Within HSE06, Rb4P2S6 (space group P21/c) is found to have a calculated bandgap energy of 4.0 eV.
Cd3Mg3S8Zn2 (space group R3m) was studied in HSE06, where its calculated bandgap energy equals 3.0 eV.
Within HSE06, Bi4LaLiO12 (space group P2_1/m) is found to have a calculated bandgap energy of 2.6 eV.
Within r2SCAN, YIr2 (space group P63/mmc) is found to have a calculated bandgap energy of 0.0 eV. Experiment gives YIr2 (Fd-3m) a band gap of 0 eV (a metal, no gap).
Be7Li8O12Zn (space group P1) was studied in HSE06, where its calculated bandgap energy equals 6.6 eV.
Zn2GeO4 (space group P4122) was studied in HSE06, where its calculated bandgap energy equals 3.7 eV. Experiment gives Zn2GeO4 (R-3) a band gap of 4.68 eV.
AgAs2In3S2 (space group P-4m2) was studied in HSE06, where its calculated bandgap energy equals 0.7 eV.
CaSn(SO4)3 (space group R3) was studied in r²SCANh, where its calculated bandgap energy equals 4.7 eV.
AgBeGaO3 (space group R3m) was studied in HSE06, where its calculated bandgap energy equals 2.8 eV.
Sr7HgSc16Se32 (space group Cm) was studied in HSEsol, where its calculated bandgap energy equals 1.6 eV.
Within HSEsol, Ag16Ge8Mg7Se32Sn (space group P-4) is found to have a calculated bandgap energy of 0.8 eV.
Within r2SCAN, AlTa7 (space group Im-3m) is found to have a calculated bandgap energy of 0.0 eV.
Within HSE06, O3SZn4 (space group I-42m) is found to have a calculated bandgap energy of 2.4 eV.
Within HSE06, LuMg2O6Sb (space group R-3) is found to have a calculated bandgap energy of 5.4 eV.
Within r²SCAN+rVV10, cubic BaSnO3 (space group Pm-3m) is found to have a calculated bandgap energy of 1.7 eV. As measured, it has a band gap of 2.99 eV (cubic perovskite, single crystal, 300 K, optical absorption).
ordered Mg0.75Zn0.25O (space group P4/mmm) was studied in HSE06, where its calculated bandgap energy equals 4.5 eV.
Within G0W0 with spin-orbit coupling, AgAu3O8Sc4 (space group P2/m) is found to have a calculated bandgap energy of 3.3 eV.
AlB3CaO7 (space group Cmme) was studied in HSE06, where its calculated bandgap energy equals 7.3 eV.
Within r²SCANh, PReTe (space group Pmn2_1) is found to have a calculated bandgap energy of 0.4 eV.
Ge2Si4V3 (space group C222) was studied in r2SCAN, where its calculated bandgap energy equals 0.0 eV.
Be3Ga2O18Si6 (space group C222) was studied in r2SCAN, where its calculated bandgap energy equals 5.1 eV.
Within HSE06, Ga12In11P23Sn2 (space group P3m1) is found to have a calculated bandgap energy of 0.8 eV.
Within HSE06, ordered RuSe0.25S1.75 (space group R3) is found to have a calculated bandgap energy of 1.6 eV.
Within HSE06, Cs2K2Mg3F10 (space group I4/mmm) is found to have a calculated bandgap energy of 8.6 eV.